First-principles data

We ran r2SCAN on SnCrV [P4/nmm, tetragonal] and found that its theoretical density is 7.26 g cm⁻³, its E_coh per atom is 3.80 eV atom⁻¹ and its density of states at the Fermi level is 0.379 per eV per atom. When Ga4Si [P6_3/mmc, hexagonal] is calculated with r2SCAN, the theoretical density is 4.87 g cm⁻³, the E_compound − E_competing phases is 149 meV per atom, the E_coh per atom is 3.06 eV atom⁻¹ and the density of states at the Fermi level is 0.28 per eV per atom. As measured, In0.5Ga0.5N (alloy, wurtzite, P63mc) has a band gap of 1.75 eV (film, 295 K, optical absorption). When ordered In0.5Ga0.5N [Pna2_1, orthorhombic] is calculated with HSE06, the calculated band-gap energy is 1.7 eV. When the (213) surface of Mo5B3 [I4/mcm] is calculated with r2SCAN, the surface energy γ is 3.0 J/m^2. When SnSc2S4 [P2/m, monoclinic] is calculated with r²SCAN+rVV10, the E_form is -1.7 eV atom⁻¹. We ran r2SCAN on Al2GaCo [P-3m1, trigonal] (no spin) and found that its mean atomic volume is 14 Å^3/atom. We ran PBEsol+DMFT at 600 K on SrTcO3 [Pm-3m] (double counting: following, bands: pbesol, kelvin: 600) and found that its DMFT magnetic-ion character of the band-edge states (lesser of the two edge values, 0 if there is no gap or a broad band defines it) is 70 %. We ran r²SCAN+rVV10 on Ta2FeTe6 [C2/m, monoclinic] and found that its mean atomic volume is 27 Å^3/atom. When Ti2CrSn4 [P-1] is calculated with r2SCAN, the maximum local moment m_max is 3.34 μB, the absolute value of the spin polarization at E_F is 4 % and the energy change from FM to the most stable non-FM ordering is -154 meV per magnetic atom. When CdCu3SbS5 [C222_1, orthorhombic] is calculated with r²SCAN+rVV10, the E_form is -0.4 eV atom⁻¹. Measurements on InSbSe3 (α, orthorhombic) find a density of 6.07 g/cm³. When InSbSe3 [P2_1/m, monoclinic] is calculated with r²SCAN+rVV10, the theoretical density is 5.95 g cm⁻³ and the E_coh per atom is 3.19 eV atom⁻¹. When TiPt2SiS6 [C2/m, monoclinic] is calculated with r²SCAN+rVV10, the theoretical density is 5.33 g cm⁻³, the E_compound − E_competing phases is 42 meV per atom and the E_coh per atom is 4.89 eV atom⁻¹. When ScMnCdHoO6 [R3, rhombohedral] is calculated with r²SCAN+U, the mean atomic volume is 12 Å^3/atom. When HfTi2O5 [P21/c] is calculated with HSE06, the mean atomic volume is 11 Å^3/atom. We ran r2SCAN on NbYF6 [P3, trigonal] and found that its maximum local moment m_max is 0.59 μB, its J_s is 0.02 T, its absolute value of the spin polarization at E_F is 28 % and its energy change from FM to the most stable non-FM ordering is -21 meV per magnetic atom. When InNiLa2O6 [P-1, triclinic] is calculated with r²SCAN+U, the theoretical density is 7.09 g cm⁻³ and the E_compound − E_competing phases is 34 meV per atom. When VTi2TeSe4 [P-1, triclinic] is calculated with r²SCAN+rVV10, the theoretical density is 5.66 g cm⁻³, the E_compound − E_competing phases is 24 meV per atom, the E_coh per atom is 4.66 eV atom⁻¹ and the density of states at the Fermi level is 0.15 per eV per atom. We ran r2SCAN on CuLa3O5 [P2_1/m, monoclinic] and found that its calculated minimum direct energy gap is 3.04 eV. We ran r2SCAN on WMo2B2 [Cmmm] and found that its B_0 is 326 GPa. When YMo6Se8 (R-3) is measured, the band gap is 0 eV (a metal, no gap). When YMo6Se8 [R-3] is calculated with r²SCAN+DMFT at 600 K with a fixed double counting, paramagnetic, the DMFT spectral gap in the paramagnetic state is 0.0 eV, the DMFT mass enhancement is 1.10, the DMFT-calculated electronic heat capacity coefficient per f.u. is 24.8 mJ/(mol K²), the largest DMFT instantaneous on-site magnetic moment (z component) is 1.69 μB and the largest long-lived local moment of the paramagnet along a single axis from dynamical mean-field theory is 0.11 μB. When RuFe [R-3m, rhombohedral] (double counting: fixed, bands: r2scan, kelvin: 600) is calculated with r²SCAN+DMFT at 600 K with a fixed double counting, the DMFT magnetic-ion character of the band-edge states (lesser of the two edge values, 0 if there is no gap or a broad band defines it) is 0.00 %. When AuRuF7 [P212121] is calculated with r²SCAN+rVV10, the E_form is -1.6 eV atom⁻¹. We ran r²SCAN+U+rVV10 on GaCu2O4 [Imma, orthorhombic] and found that its calculated band-gap energy is 0.2 eV. When ZrSrNSF [Pmmn, orthorhombic] is calculated with HSE06, the calculated band-gap energy is 2.8 eV.